First-principles data

Task: estimate the PBEsol result for MgMn$_2$P$_2$ (magnesium manganese phosphide) (space group P-3m1).
Answer: calculated band gap 0.00 eV

Q: What does revM06 give for BaSr2In4O9 (space group R32)?
A: The calculated band gap is 4.84 eV.

Task: estimate the SG4 result for NaTe (sodium telluride) (space group Pbam) (remark: doubtful: the gap is so narrow that the bands may be crossed or inverted).
Answer: calculated band gap 0.09 eV

Q: What does HSE12s give for LiGaTe$_2$ (lithium gallium telluride) (space group P3m1)?
A: The calculated band gap is 0.00 eV.
Measurements on LiGaTe2 (I-42d) find a band gap of 2.41 eV.

Task: estimate the PBEsol result for In4NP2As (space group R3m).
Answer: calculated band gap 0.00 eV

Task: estimate the PBEsol result for SrYAgSe$_3$ (strontium yttrium silver selenide) (space group C2/m).
Answer: calculated band gap 0.61 eV

Task: estimate the PBEsol result for AlCs2Cl5 (space group I4mm, tetragonal).
Answer: calculated band gap 4.35 eV

Task: estimate the OFR2 result for MgIn2SnO6 (space group R3) (+0.5% uniaxial strain along [1-100]).
Answer: calculated band gap 1.91 eV

Q: What does r2SCAN give for NiPtAg$_2$O$_4$ (nickel platinum silver oxide) (space group P2/m) (ε_[010] = +3%, uniaxial)?
A: The calculated band gap is 0.51 eV.

Task: estimate the PBEsol result for Zr$_4$C$_3$O (space group Cmmm).
Answer: calculated band gap 0.00 eV

Q: What does HSE06 give for ordered Cd$_{0.6}$Zn$_{0.4}$S$_{0.8}$Te$_{0.2}$ (space group R3m)?
A: The calculated band gap is 1.20 eV.

Task: estimate the HSE06 result for Ru$_2$CO (space group I4$_1$/amd).
Answer: calculated band gap 0.00 eV

Q: What does BEEF-vdW give for YSc$_5$N$_6$ (yttrium scandium nitride) (space group P-3m1) (remark: doubtful: the gap is so narrow that the bands may be crossed or inverted)?
A: The calculated band gap is 0.07 eV.

Task: estimate the LDA result for TiRh$_5$ intermetallic (space group Cmmm) (ε_[001] = -1%, uniaxial).
Answer: calculated band gap 0.00 eV

Task: estimate the r2SCAN result for Ti$_2$Ni$_3$Pd$_3$ intermetallic (space group C222).
Answer: calculated band gap 0.00 eV

Task: estimate the CAM-B3LYP result for HfZrSnS$_6$ (hafnium zirconium tin sulfide) (space group Cm) (ε$_{biax}$ = +2% in the (001) plane).
Answer: calculated band gap 4.28 eV

Q: What does r2SCAN give for BaPd$_2$Sn$_2$ intermetallic (space group C2/m) (ε_[100] = +2.4%, uniaxial)?
A: The calculated band gap is 0.00 eV.

Task: estimate the DD-RSH-CAM+SOC result for CaPbCl$_4$ (calcium lead chloride) (space group P4/mmm).
Answer: calculated band gap 4.92 eV

Q: What does HSE06 give for ScGaCu2O4 (space group P-3m1) (1 + 1 superlattice)?
A: The calculated band gap is 2.50 eV.

Q: What does HSEsol give for AlBN$_2$ (space group Pm) (+1.5% (100) biaxial strain, out-of-plane dimension fixed)?
A: The calculated band gap is 2.59 eV.

Task: estimate the HSE06@PBE result for BiSeCl (space group P63mc) (on the lattice of BiTeCl).
Answer: calculated band gap 1.82 eV

Task: estimate the PBEsol result for La$_6$Sb$_3$SeS$_2$ (space group C2/m).
Answer: calculated band gap 0.00 eV

Q: What does HSE06 give for Cs$_4$BeSb$_2$ (cesium beryllium antimonide) (space group R-3m) (fixed Cs$_4$BeAs$_2$ cell)?
A: The calculated band gap is 2.03 eV.

Task: estimate the r2SCAN result for HfNi$_4$ intermetallic (space group I4/m).
Answer: calculated band gap 0.00 eV